Computed values

With r2SCAN+SOC, we obtain for Ga at the Sn position (GaSn) in Sn2Ta (space group I4/mcm) (on 1 of 16 sublattice sites) an average DOS within approximately ±0.4 eV of the Fermi level of 0.454 states/eV per atom. With Stillinger-Weber (force field), we obtain for Zn3Cd3Te2S2Se2 (space group Cm) a volume of 26.0 Å3/atom. Calculations on Ti4BiN2S (space group P-6m2) with PET-OMAD-S (machine-learned potential) yield a shear modulus (VRH average) of 59.56 GPa, a VRH Young's modulus of 157.2 GPa, an elastic constant C11 of 254.8 GPa, an elastic constant C12 of 102.5 GPa, an elastic constant C13 of 99.81 GPa and an elastic constant C33 of 199.7 GPa. Calculations on ordered LaPtSi1.5Ge0.5 (space group Amm2) with GGA-PBEsol yield a volume of 19.5 Å3/atom. With TASK, we obtain for Ta4Pt4Al3In (space group P-43m) a hole effective mass (harmonic mean over directions) of 0.264 mₑ. Calculations on Ag at the Pt position (AgPt) in InPt2Mg (space group P4/mmm) (on 1 of 16 sublattice sites) with WC yield an average DOS within approximately ±0.4 eV of the Fermi level of 0.346 states/eV per atom. With HSE12, we obtain for the (001) facet of ullmannite-type IrSbSe (9.3 Å thin film) a conduction band minimum below the vacuum level of 4.44 eV. Calculations on the (010) facet of Ga4N3As (space group Cm) (8.4 Å thin film) with r²SCAN yield an average nearest-neighbour interatomic distance of 1.970 angstrom, a film thickness measured between the outermost atomic centers of 8.257 angstrom and a shortest nearest-neighbor distance of 1.842 angstrom. With r²SCAN, we obtain for Mn3ZnC (space group Pm-3m) an average DOS within approximately ±0.4 eV of the Fermi level of 0.630 states/eV per atom, a near-EF spin polarization of -10.68 % and a highest spin moment of any atom of 2.736 μB. Experimentally, it has an ordered moment of 1.3 μB (powder, for Mn, 295 K, neutron diffraction). Calculations on La2Ru2GeSi (space group P4mm) with HSE12 yield an average DOS within approximately ±0.4 eV of the Fermi level of 0.528 states/eV per atom. With r²SCAN, we obtain for a neutral Co-on-Al antisite (CoAl) in Al3CuCoRhHf3 (space group P-6) (27-atom supercell) (remark: doubtful: the cells may be in different spin or electronic states, so their differences needn't come from the stated change) a cell spin magnetic moment of 2.8 μB. With r2SCAN+rVV10, we obtain for Co8Si (space group I4/mmm) an average DOS within approximately ±0.2 eV of the Fermi level of 0.675 states/eV per atom, a near-EF spin polarization of -59.32 % and a highest spin moment of any atom of 1.837 μB. Calculations on Ge at the Ga position (GeGa) in GaCd2AgS2Se2 (space group Pm) (on 1 of 4 sublattice sites) with HSE yield a substitution energy of 1.36 eV. Calculations on IrPtNi2Al4 (space group I4mm) with HSE yield an average DOS within approximately ±0.2 eV of the Fermi level of 0.321 states/eV per atom. With r2SCAN+SOC, we obtain for Ag2Au4Pd5 (space group P-1) (remark: doubtful: it includes the strain energy of another functional's geometry) a heat of formation of -0.12 eV atom⁻¹. With BEEF-vdW, we obtain for Hg at the Al position (HgAl) in AlPtMo3Nb3 (space group R3) (on 1 of 4 sublattice sites) an average DOS within approximately ±0.4 eV of the Fermi level of 1.055 states/eV per atom. With HSE, we obtain for the (001) surface of ScHfAg (space group Pnma) (12.0 Å film) an electron work function of 3.72 eV. With LDA, we obtain for a neutral C interstitial in Ti2C (space group P-3m1) (27-atom cell) an average DOS within approximately ±0.4 eV of the Fermi level of 0.729 states/eV per atom. With LDA, we obtain for Pt substituting for Ag in AgAlTe2 (space group I-42d) (1 in 8) (remark: doubtful: the moment doesn't fit the electron count, so bands are partly filled on this k-mesh) a calculated maximum gap around the Fermi energy of 0.534 eV and a calculated E_LUMO − E_HOMO of 0.000 eV. Measurements on undoped AgAlTe2 (chalcopyrite, I-42d) find a band gap of 2.27 eV (300 K). Calculations on a neutral As vacancy in BaCuAsS4 (space group I-4) (28-atom cell, from the pure elements) with HSE (remark: doubtful: it includes the strain energy of another functional's geometry) yield a formation energy E_f of 2.40 eV. Calculations on ordered AlP0.4As0.2Sb0.4 (space group Cm) with r²SCAN yield a lattice parameter along the a axis of 7.091 angstrom, a lattice constant b of 4.094 angstrom and a c of 16.96 angstrom. With MACE-MPA-0 (machine-learned potential), we obtain for Sn6Au3NiPd2 (space group C2/m) a frequency of the lowest Γ-point optical mode (negative values denote imaginary frequencies) of 32.25 1/cm. Calculations on a neutral Au-site vacancy (VAu) in Au4Sc (space group C2/m) (30-atom supercell) with GGA-PBEsol (remark: doubtful: the average over energy may be far from the value at the Fermi level itself, and can even change the other way) yield an average DOS within approximately ±0.4 eV of the Fermi level of 0.316 states/eV per atom. Calculations on ordered Cr3Sn0.25Si0.75 (space group Fm-3) with HISS yield an average DOS within approximately ±0.4 eV of the Fermi level of 0.433 states/eV per atom and a mixing enthalpy with respect to Pm-3n Cr3Si and Pm-3n Cr3Sn of 4.837 meV atom⁻¹.